Computed values

SnBrI3 [P21], at 2 GPa | CAM-B3LYP | computed band gap 4.6 eV
InScAl3N5 [R3m], +2.4% uniaxial strain along [0001] | AK13 | computed band gap 2.0 eV
VZr2Se5S [Cm] | r2SCAN | computed band gap 0.0 eV
Hf2ZnC [P63/mmc] | HSEsol | computed band gap 0.0 eV
Mg3HfTi2Ir3Al3 [Imm2] | HSE06 | computed band gap 1.6 eV
SnS [Pnma], +1.2% uniaxial strain along [001] | RS-DDH | computed band gap 0.8 eV; vs experimental value: unstrained SnS (alpha-SnS, orthorhombic Pnma): band gap 1.05 eV
Ca2HfTiSb4 [P2/m] | r2SCAN | computed band gap 0.0 eV
copper zinc silicon sulfide [Pmn21], -0.75% biaxial strain in the (001) plane | PBEsol+U | computed band gap 1.8 eV; vs experimental value: unstrained Cu2ZnSiS4 (orthorhombic, wurtzite-derived, Pmn21): band gap 3.25 eV
CaFe2Al3 [P4/mmm], +1.12% shear strain between [110] and [001] | PBEsol (remark: doubtful: it relaxed to a cell whose proportions differ from the given one's by over 8%) | computed band gap 0.0 eV
La4SnSe3 [I4/mmm] | PBEsol | computed band gap 0.0 eV
C40 CrSi2 [P6222] | evGW@r2SCAN | computed band gap 0.5 eV; vs experimental value: band gap 0.36 eV (single crystal, indirect, optical)
PdPtZn10 [C2/m] | HISS | computed band gap 0.0 eV
Sr4PbTe5 [I4/mmm] | GW (G0W0@HSE06) | computed band gap 2.1 eV
InAl3AsP3 [R3m] | HSE12 | computed band gap 2.1 eV
AlPtNiZn [I-4m2] | LDA | computed band gap 0.0 eV
cadmium sulfide [R3m] | GW (G0W0@r2SCAN) | computed band gap 2.1 eV; vs experimental value: CdS (P63mc): band gap 2.58 eV (at 1.3 K)